chalcopyrite AgGaTe2, +0.5% (001) biaxial strain / DFT (PBEsol) / volume per atom 29.9 Å3/atom; vs experimental value: unstrained AgGaTe2 (I-42d): volume = 29.51 Å³/atom (diffraction)
V5Pd [C2/m] / hybrid DFT (HSE06) / volume per atom 13.2 Å3/atom
Au2Ag6P [Immm] / PET-OMAD-S (machine-learned potential) / volume per atom 16.5 Å3/atom
TeBr [No. 12] / r²SCAN+D3(BJ) / volume per atom 33.2 Å3/atom
LiCoSe2 [R-3m] / DFT (r2SCAN) / volume per atom 16.8 Å3/atom
CoPdZnO4 [Imma] / PET-OMat-S (machine-learned potential) / volume per atom 10.8 Å3/atom
O3-LiCrO2, uniaxial strain ε = +1.6% along [0001] / DFT (r2SCAN) (remark: not the ground state) / volume per atom 8.9 Å3/atom; vs experimental value: unstrained LiCrO2 (R-3m): volume = 8.76 Å³/atom (diffraction)
SmCoSi [No. 129] / SevenNet-0 (machine-learned potential) / volume per atom 18.6 Å3/atom
Nb2W2CN2 [Imm2] / SevenNet-0 (machine-learned potential) / volume per atom 11.9 Å3/atom
Ag6GeSO8 [No. 141] / DFT (r2SCAN) / volume per atom 13.9 Å3/atom; vs experimental value: volume = 14.42 Å³/atom (diffraction)
BaHgAsF [No. 129] / DFT (PBEsol) / volume per atom 22.5 Å3/atom
LiLa2FeO6 [No. 148], uniaxial strain ε = +0.75% along [0001] / DFT (PBEsol) (remark: not the ground state) / volume per atom 11.0 Å3/atom